{"formula": "NiIn2", "sg": "Fm-3m", "xc": "r2SCAN+rVV10", "cell volume per atom [Å³/atom]": 19}
{"formula": "hexagonal BaAgBi", "sg": "P6_3/mmc", "expt.": "volume 32.17 Å³/atom (293 K, diffraction)", "xc": "r2SCAN+rVV10", "cell volume per atom [Å³/atom]": 33}
{"formula": "Zn2SbI", "sg": "P-3m1", "xc": "r2SCAN+D4", "cell volume per atom [Å³/atom]": 31}
{"formula": "CaCu2O4", "sg": "I41/amd", "xc": "r²SCAN", "cell volume per atom [Å³/atom]": 12}